DFT results

MgV2O6 in C2/m, -1.6% uniaxial strain along [100] by PBEsol → a 9.721 Å, unit-cell edge length b 3.484 Å, lattice parameter c 6.984 Å, D_calc 3.162 g/cc, average nearest-neighbor distance 1.736 Å, smallest first-neighbour distance of magnesium 2.022 Å [experimental value: MgV2O6 (C2/m): a = 9.28, b = 3.501, c = 6.731 Å (powder, X-ray diffraction, on the paper's own axes)]
trigonal ordered Mg0.25Zn0.75O in No. 156, -1.2% biaxial strain in the (11-20) plane by rigid-ion Morse (force field) → lowest zone-center optical phonon frequency (negative if imaginary) 78.26 cm-1
hexagonal tungsten monophosphide in No. 187 by WC → density of states N(E) averaged over approximately EF ± 0.2 eV 0.382 states/eV per atom, avg. Fermi velocity vF 6.813 10⁵ m/s
LiCuH2 in R-3m, started as R-3m by optB88-vdW (remark: doubtful: it includes the strain energy of another functional's geometry) → E_f -0.17 eV/atom
Zn4SSe3 in Pmm2 by rev-vdW-DF2 → D_calc 5.307 g/cc, average nearest-neighbor distance 2.513 Å, a 3.615 Å, unit-cell edge length b 3.630 Å, lattice parameter c 12.65 Å, d_avg (Zn site to first-shell neighbours) 2.588 Å
y-YDS, +2% uniaxial strain along [100], other dimensions held by PBEsol → calculated minimum direct band gap 5.244 eV
L12-ordered CrPt3 by PBEsol → mean atomic volume 14.4 Å³/atom [experimental value: volume = 14.52 Å³/atom (diffraction)]
cubic AgPdAl2 in No. 225, on the lattice of LiPdAl2 by PBE (remark: without LO-TO splitting) → highest optical phonon frequency at Γ 287 cm-1
cubic ordered In0.5Al0.5Sb in No. 216 by PET-MAD-S 1.6+D3(BJ) (machine-learned potential) → mean atomic volume 31.6 Å³/atom
orthorhombic In3PAs2 in No. 44 by PBEsol → E_f -0.20 eV/atom
orthorhombic SnTiO3 in No. 38, at 10 GPa by PBEsol → direction-averaged hole mass mh (harmonic mean) 0.384 m₀
Li7Cr5O12 in C2/m by r2SCAN → net spin moment 0.54 μB/atom
tetragonal NbZrO4 in No. 115, +1% biaxial strain in the (100) plane by PBE → mean atomic volume 11.3 Å³/atom
monoclinic ordered SnS0.5Te0.5 in No. 6, on the lattice of Ge2STe by r2SCAN → density of states N(E) averaged over approximately EF ± 0.2 eV 0.118 states/eV per atom
hexagonal MoSbF in No. 187, on the lattice of MoAsF by MS2 → net spin moment 0.05 μB/atom
InBN2 in P-6m2 by r2SCAN+rVV10 → density of states N(E) averaged over approximately EF ± 0.4 eV 0.291 states/eV per atom
V2O5 in I4/mmm by RPBE → mean atomic volume 15.8 Å³/atom [experimental value: V2O5 (Pmmn): volume = 12.80 Å³/atom (292 K, diffraction)]
tetragonal PbSnO2Te in No. 107, on the lattice of PbSnO2Se by LDA → density of states N(E) averaged over approximately EF ± 0.2 eV 0.345 states/eV per atom
tetragonal BST 50/50 in No. 123 by LDA (remark: doubtful) → direction-averaged hole mass mh (harmonic mean) 1.076 m₀
B2 AlIr in Pm-3m by LAK → calculated energy gap 0.00 eV
orthorhombic MnFeAl12 in No. 38 by PBE → E_f -0.18 eV/atom
tetragonal BaSrZr2O6 in No. 123, -4.5% biaxial strain in the (001) plane by rigid-ion Morse (force field) → mean atomic volume 13.6 Å³/atom
hexagonal Na2GaBC2 in No. 187 by PBEsol → D_calc 3.348 g/cc, average nearest-neighbor distance 2.124 Å, a 3.166 Å, lattice parameter c 8.603 Å, mean distance d_avg of the 12 nearest atoms from the Na site 2.824 Å
orthorhombic Ba2ScTaO6 in No. 25 by MACE-MPA-0 (machine-learned potential) → mean atomic volume 14.5 Å³/atom